First-principles data

CuAu-ordered GaAlAs2 (P-4m2) was studied in PBEsol, where its V/N equals 22.8 Å³/atom.

Within PBE+SOC, beta′-RuNb is found to have a V/N of 16.1 Å³/atom. In the lab, it shows a volume of 15.88 Å³/atom (diffraction).

Within GFN1-xTB (tight binding), monoclinic ordered Sn$_{0.4}$Ge$_{0.6}$ (Cm, No. 8) ((001) plane strained biaxially by +0.75%) is found to have an E(ε) − E(0) of 0.946 meV/atom and an average in-plane stress (tensile positive) of 0.699 GPa.

Within LDA, cubic Bi$_3$Sr (Pm$\bar{3}$m, No. 221) is found to have a V/N of 30.0 Å³/atom.

Ba2PCl (R-3m) (+4.5% uniaxial strain along [1-100], other dimensions held) was studied in PET-OMat-S (machine-learned potential), where its lowest zone-centre optic mode frequency (negative when imaginary) equals 50.45 cm-1.

Within GW (G₀W₀@PBE), 2H-aluminium nitride is found to have a computed energy gap of 5.66 eV. As measured, AlN (P63mc) has a band gap of 6.23 eV (wurtzite).

Within CHGNet 0.3.0 (machine-learned potential), Ti2MnFe (P4/mmm) (+1.5% biaxial strain in the (001) plane) is found to have an E(ε) − E(0) of 3.829 meV/atom and an average in-plane stress (tensile positive) of 3.130 GPa.

Ni3Sn (R-3m) was studied in PBEsol, where its magnetic moment per atom equals 0.26 μ_B/atom.

tetragonal AlSn$_2$ (I4/mmm, No. 139) was studied in PET-OMat-S (machine-learned potential), where its V/N equals 24.3 Å³/atom.

tetragonal Al$_3$W (I4/mmm, No. 139) was studied in r²SCAN, where its near-Fermi-level density of states (DOS, window half-width ≈ 0.2 eV) equals 0.601 states/eV per atom and its mean Fermi velocity ⟨v$_F$⟩ equals 4.215 10⁵ m/s.

A nanosheet of CuO (copper monoxide) was studied in PBEsol (remark: without LO-TO splitting), where its highest-frequency Γ mode without LO–TO splitting equals 607 cm-1.

Within MACE-MPA-0+D3(BJ) (machine-learned potential), orthorhombic WNbKO$_6$ (Imma, No. 74) is found to have a modulus of rigidity (Hill average) of 74.59 GPa, a Hill-averaged Young's modulus of 179.5 GPa, a VRH Poisson's ratio of 0.203, a polycrystalline longitudinal sound velocity of 6.452 km s⁻¹, a shear sound speed (polycrystalline) of 3.937 km s⁻¹ and a Debye temperature from elastic constants of 516.0 K.

A nanosheet of H$_2$CdO$_2$ (biaxial strain ε$_∥$ = -1%) was studied in PBEsol+SOC, where its CBM depth below vacuum equals 2.06 eV.

Cu2AlGaO4 (P-3m1) was studied in PBEsol, where its modulus of rigidity (Hill average) equals 70.64 GPa, its Hill-averaged Young's modulus equals 186.7 GPa, its elastic constant C$_{11}$ equals 268.0 GPa, its elastic constant C$_{12}$ equals 82.59 GPa and its elastic constant C$_{13}$ equals 102.5 GPa.

Within PBE, monoclinic Al$_5$CuNi$_2$IrCo (Pm, No. 6) is found to have a near-Fermi-level density of states (DOS, window half-width ≈ 0.2 eV) of 0.363 states/eV per atom, a spin polarization P close to the Fermi level of 0.41 % and a maximum local spin moment of 0.274 μ_B.

Ta2Mo2Se5Te3 (P3m1) was studied in PBE+D3(BJ), where its V/N equals 22.0 Å³/atom.

Within PBE, PbFe2SnO6 (R3) is found to have a formation enthalpy of -1.27 eV/atom.

trigonal MoNbSe$_3$S (P3m1, No. 156) was studied in PBE+D3(BJ), where its V/N equals 19.8 Å³/atom.

Within MS2, Zn3HgSTe3 (P3m1) is found to have a computed energy gap of 0.00 eV.

tetragonal NiNb$_2$O$_6$ (nickel(II) niobate) (P4$_2$/mnm, No. 136) was studied in PBEsol, where its V/N equals 11.1 Å³/atom. Measurements on NiNb2O6 (Pbcn) find a volume of 11.16 Å³/atom (diffraction).

Within r²SCAN, rhombohedral SnSi$_6$C$_7$ (R3m, No. 160) is found to have a V/N of 11.1 Å³/atom.

A nanosheet of MoSe$_2$ (molybdenum(IV) selenide) (+1.2% in-plane uniaxial strain perpendicular to the shortest lattice vector) was studied in Stillinger-Weber (force field), where its E(ε) − E(0) equals 1.451 meV/atom and its uniaxial membrane stress (negative in compression) equals 1.222 N/m.

Within LDA, wurtzite CdS (P63mc) is found to have a V/N of 24.4 Å³/atom. Experimentally, it has a volume of 25.12 Å³/atom (diffraction).

cubic AlCoMnZr (F$\bar{4}$3m, No. 216) was studied in PBE, where its formation enthalpy equals -0.31 eV/atom.

Within PBEsol, orthorhombic YRbOS (Pmm2, No. 25) is found to have a static k value of 7.0.

gamma-GaSe (R3m) (+3% biaxial strain in the (0001) plane) was studied in vdW-DF-cx (remark: without LO-TO splitting), where its highest-frequency Γ mode without LO–TO splitting equals 296 cm-1. When unstrained GaSe (γ, R3m) is measured, the highest zone-centre phonon is 307.4 cm⁻¹ (single crystal, 298 K, A1 mode, Raman scattering).

orthorhombic ordered Sn$_{0.25}$Ge$_{0.75}$O$_2$ (Immm, No. 71) was studied in SevenNet-l3i5 (machine-learned potential), where its V/N equals 10.5 Å³/atom.

Within PBE, SrPSe3 (P21/c) (+0.75% biaxial strain in the (001) plane) is found to have a first-shell Sr bond distance (max.) of 3.375 Å and an ε$_⊥$ (normal to the (001) plane) of -0.707 %.

A nanosheet of SnCrTe$_3$ was studied in LDA, where its CBM depth below vacuum equals 4.90 eV.

CoPtNi6Si4 (Pm) (-0.8% uniaxial strain along [010]) was studied in PBE, where its V/N equals 11.5 Å³/atom.

Within LDA, orthorhombic Ni$_3$PtGe$_4$ (Pmc2$_1$, No. 26) is found to have a formation enthalpy of -0.42 eV/atom.

Within PBE, monoclinic Ta$_2$O$_5$ (ditantalum pentoxide) (Cm, No. 8) is found to have a CBM effective mass of 2.30 m_e.